Computed values

| Compound | Symmetry | System | Functional | Remark | Calculated smallest direct gap [eV] | measured |
|---|---|---|---|---|---|---|
| Ga2AlAs3 | P3m1, trigonal | - | GW (G0W0@PBE) | - | 1.557 | - |
| Cs2SnBr6 | Fm-3m | on the lattice of Cs2SnI6 | r2SCAN0 | - | 3.838 | - |
| Bi3AlO6 | Imm2 | - | HSE06@PBE | - | 2.725 | - |
| Pb2AlTaO6 | P4/mmm, tetragonal | - | PBE0@PBE | - | 3.526 | - |
| Pb2SnTiO6 | P4mm, tetragonal | -3% uniaxial strain parallel to [100] | HSE06 | - | 3.406 | - |
| LiNbS3 | R3c, rhombohedral | biaxially strained by +1.5% in the (0001) plane | HSE06 | - | 1.635 | - |
| BiSbSe2Te | R3m, rhombohedral | - | GW (G0W0@PBEsol) | doubtful: the gap is so narrow that the bands may be crossed or inverted | 0.072 | BiSbSe2Te (tetradymite solid solution, R-3m): band gap = 0.3 eV (77 K, scanning tunneling spectroscopy) |
| AgLuS2 | R-3m, rhombohedral | - | PBE0@PBE | - | 4.145 | - |